GW (G0W0 from PBE) predicts that AgTaO3 [Pm-3m] has a calculated smallest direct gap of 3.561 eV.
DFT-PBEsol gives α-Ga4GeO8 a hole mass (harmonic mean over directions) of 3.068 m_e.
DFT-PBE predicts that O6ScSr2Ta [C2/c, no. 15] has a calculated smallest direct gap of 3.549 eV.
PET-OMat-S (machine-learned potential) gives PdRb2Te2 [Immm, no. 71] (biaxially strained by +3% in the (001) plane) a lowest optical phonon at the zone centre (negative if imaginary) of 40.37 cm⁻¹.
Experimentally, O7Si2Y2 (C2/m) has a volume of 12.91 Å³/atom (100 K, diffraction). SevenNet-l3i5 (machine-learned potential) gives thortveitite-type O7Si2Y2 a volume of 13.4 Å³ per atom.
r2SCAN+rVV10 predicts that ordered Zr0.6Ti0.4O2 [I4/mmm, no. 139] (remark: doubtful: it includes the strain energy of another functional's geometry) has a formation energy of -3.51 eV per atom.
GLLB-SC predicts that GeO4Ti [Pmn21, no. 31] (at the lattice parameters of GeSiO4) has a calculated band gap of 4.58 eV.
DFT-PBE gives BCo6HfZr [P4mm, no. 99] (biaxially strained by -2.4% in the (100) plane) a density of states within about 0.2 eV of the Fermi level of 0.686 states/eV per atom, a spin polarisation near the Fermi level of -57.85 %, a largest spin moment on one atom of 0.799 μB, an energy relative to the unstrained cell of 16.34 meV/atom and a mean in-plane stress, positive in tension of -9.476 GPa.
PET-OMat-S (machine-learned potential) gives InTi [Pm-3m, no. 221] (remark: without LO-TO splitting) a highest zone-center phonon of 206 cm⁻¹.
SevenNet-l3i5 (machine-learned potential) gives Cd6SeTe5 [P31m, no. 157] (biaxially strained by +1.6% in the (0001) plane) a volume of 36.0 Å³ per atom.
PET-MAD-S 1.6 (machine-learned potential) predicts that Na2VNO6 [R32] has a lowest optical phonon at the zone centre (negative if imaginary) of -228.0 cm⁻¹.
PET-MAD-S 1.6 (machine-learned potential) gives CSi7 [R3, no. 146] a volume of 15.8 Å³ per atom.
DFT-PBEsol gives HfN6W5 [P-31m, no. 162] a density of states within about 0.4 eV of the Fermi level of 0.428 states/eV per atom.
GFN1-xTB (tight binding) predicts that ordered InP0.5As0.5 [P3m1, no. 156] has a shear modulus (Hill average) of 18.46 GPa, a Young's modulus (Hill average) of 50.21 GPa, an elastic constant C11 of 88.44 GPa, an elastic constant C12 of 47.90 GPa, an elastic constant C13 of 42.65 GPa and an elastic constant C33 of 95.98 GPa.
PET-MAD-S 1.6 (machine-learned potential) gives ReMoO6 [P4/mmm] (+1% biaxial strain in the (001) plane) an energy relative to the unstrained cell of 5.083 meV/atom and a mean in-plane stress, positive in tension of 5.935 GPa.
DFT-PBEsol gives TaSTe [F-43m] (on the lattice of ReSTe) an elastic constant C11 of 31.34 GPa, an elastic constant C12 of 114.7 GPa and an elastic constant C44 of -25.21 GPa.
PBE+U predicts that GdO7RbTa2 [P4/mmm, no. 123] has a formation energy of -3.32 eV per atom.
DFT-r2SCAN gives ordered Ni2Ge0.5Si0.5 [P-6m2, no. 187] a density of states within about 0.2 eV of the Fermi level of 0.578 states/eV per atom.
DFT-PBE predicts that Ba2HfO4 [I4/mmm, no. 139] has a volume of 16.9 Å³ per atom.
DFT (LDA) gives NW [P63mc, no. 186] (remark: doubtful: the average over energy may be far from the value at the Fermi level itself, and can even change the other way) a density of states within about 0.4 eV of the Fermi level of 0.383 states/eV per atom.
In experiments on CoSi2 (Fm-3m), the volume is 12.87 Å³/atom (diffraction). PET-OMAD-S (machine-learned potential) gives CaF2-type CoSi2 a volume of 12.5 Å³ per atom.
WC gives BiPbZn2 [Pm, no. 6] a density of states within about 0.2 eV of the Fermi level of 0.414 states/eV per atom and a mean Fermi velocity of 9.384 10⁵ m/s.
PET-OMAD-S (machine-learned potential) gives Re2Si [I4/mmm] a volume of 13.4 Å³ per atom.
DFT-PBEsol predicts that CdGeH2O4 [Pm, no. 6] has a bulk modulus of 137 GPa.